DFT results

## LiTlS in P3m1
DFT-PBEsol results
harmonic mean of the directional hole effective masses: 0.379 m_0
G_H: 7.70 GPa
Hill Young's modulus E_H: 20.22 GPa
elastic modulus C11: 43.10 GPa
elastic modulus C12: 17.84 GPa

## Cs2PbBr4 in C2/m, biaxially strained by +2% in the (010) plane, cell otherwise fixed
DFT-PBEsol results
energy relative to the unstrained structure: 3.326 meV/atom
direction-averaged in-plane stress σ_ip (positive for tension): 0.646 GPa

## SnGe4SSe4 in R3m, uniaxially strained by -1% along [0001]
SG4 results
remark: doubtful: it relaxed to a cell whose proportions differ from the given one's by over 8%
atomic volume: 22 A^3/atom

## Cs2Na2HgSb2 in R-3m
DFT (r2SCAN) results
formation energy from the elements: -0.5 eV atom⁻¹

## ZrTi2VGe2 in P4mm
PET-OMat-S (machine-learned potential) results
remark: without LO-TO splitting
highest-frequency Γ mode without LO–TO splitting: 329 cm^-1

## ordered In0.2Ga0.8N in I-4m2
hybrid DFT (HSE06) results
calculated E_g (direct): 2.165 eV
experiment: In0.2Ga0.8N (alloy, P63mc): band gap = 2.66 eV (film, 45 nm, band-edge photoluminescence peak)

## VMo2S5Se in P3m1
PBEsol+SOC results
net magnetic moment μ: 0.1 μ_B/atom

## stannite-type Cu2ZnSiTe4, uniaxially strained by -0.75% along [110]
B3LYP results
calculated E_g (direct): 1.255 eV
energy relative to the unstrained structure: 0.344 meV/atom
applied uniaxial stress (σ > 0 for tension): -0.528 GPa
experiment: unstrained Cu2ZnSiTe4 (tetragonal, I-42m): band gap = 1.47 eV

## AuCu2Zn in P4/mmm
DFT-PBEsol results
remark: without LO-TO splitting
highest-frequency Γ mode without LO–TO splitting: 211 cm^-1

## Y2PtAg in Amm2
hybrid DFT (HSE06) results
N(E) within ~0.2 eV of E_F: 0.517 states/eV per atom
average v_F: 5.317 10⁵ m/s

## zincite (zinc oxide)
AM05 results
calculated band gap: 0.7 eV
experiment: band gap = 3.37 eV (powder, 10 K, photoluminescence)

## Eu3Sn2Se2Te3 in R3m
hybrid DFT (HSE06) results
calculated band gap: 0.7 eV

## K2BrClF2 in I4mm
DFT (LDA) results
atomic volume: 20 A^3/atom

## InSbS4 in P2/m, uniaxial ε_[010] = -1.5%, ε_⊥ = 0
HSE06+D3 results
calculated E_g (direct): 1.634 eV
energy relative to the unstrained structure: 2.226 meV/atom
applied uniaxial stress (σ > 0 for tension): -1.981 GPa

## CoAl3 in Cmcm
DFT-PBEsol results
atomic volume: 13 A^3/atom

## KLiBeTe2 in P3m1
DFT-PBEsol results
atomic volume: 26 A^3/atom

## BaSr5SSe3Te2 in Cm
hybrid DFT (HSE06) results
calculated E_g (direct): 2.734 eV

## MoP2 in C2/m, at 6 GPa
DFT (r2SCAN) results
remark: without LO-TO splitting
highest-frequency Γ mode without LO–TO splitting: 495 cm^-1

## KNa2TlBrCl3 in Pm, (001) plane strained biaxially by -1.5%
DFT-PBEsol results
frequency of the lowest Γ-point optical mode (negative values denote imaginary frequencies): 45.58 cm^-1

## ordered Sn0.4Si0.1Ge0.5 in R3m
DFT (r2SCAN) results
N(E) within ~0.2 eV of E_F: 0.066 states/eV per atom

## GeSi2 in P2/m
DFT-PBEsol results
frequency of the lowest Γ-point optical mode (negative values denote imaginary frequencies): 70.82 cm^-1
average κ_L at 300 K: 42.15 W m-1 K-1
κ_l,avg (300 K, no isotope scattering): 46.73 W m-1 K-1

## K2HgSiSSe3 in Cm
hybrid DFT (HSE06) results
crystal density: 4.157 g cm⁻³
average distance from each atom to its closest neighbor: 2.518 Å
lattice constant a: 7.948 Å
unit-cell parameter b: 8.200 Å
c-axis lattice parameter: 7.355 Å
β angle of the conventional unit cell: 106.3 °

## Tl2Ga2AlAs5 in R3m, on the lattice of Tl2Ga2AlSb5
AM05 results
calculated band gap: 0.0 eV

## LaAg4 in I4/mmm
DFT (r2SCAN) results
crystal density: 8.661 g cm⁻³
average distance from each atom to its closest neighbor: 2.757 Å
lattice constant a: 6.641 Å
c-axis lattice parameter: 4.959 Å
mean distance between the silver site and the 9 closest atoms: 3.010 Å

## LiIrTe2 in P-3m1
SevenNet-l3i5 (machine-learned potential) results
frequency of the lowest Γ-point optical mode (negative values denote imaginary frequencies): 100.0 cm^-1

## V2MoO8 in Cmm2, uniaxially strained by +1% along [001]
DFT-PBEsol results
atomic volume: 13 A^3/atom
experiment: unstrained V2MoO8 (Cmm2): volume = 13.18 Å³/atom (diffraction)

## Si2CGe in P-4m2
optB88-vdW results
N(E) within ~0.2 eV of E_F: 0.046 states/eV per atom

## CsRbSn2O3 in R-3m, (10-10) plane strained biaxially by -1.6%
HISS results
atomic volume: 24 A^3/atom

## Mo2Co in I4/mcm
DFT (r2SCAN) results
atomic volume: 14 A^3/atom

## Sc4Nb3VSi4 in I-42m
MACE-MPA-0 (machine-learned potential) results
remark: doubtful: the cell is unstable against strain in DFT
G_H: 43.08 GPa
Hill Young's modulus E_H: 115.5 GPa
Poisson's ratio from the Hill-averaged bulk and shear moduli: 0.341
aggregate compressional wave velocity V_P: 6.100 km/s
transverse sound velocity v_t of the polycrystalline aggregate: 2.999 km/s
Θ_D (elastic): 382.8 K

## YSc4InN6 in Pmmm
hybrid DFT (HSE06) results
formation energy from the elements: -1.6 eV atom⁻¹

## Rh2Co3Ni in C2/m
PBEsol+SOC results
N(E) within ~0.2 eV of E_F: 1.381 states/eV per atom
largest local magnetic moment (spin contribution): 1.813 μ_B
maximum absolute site-resolved orbital moment m_orb: 0.083 μ_B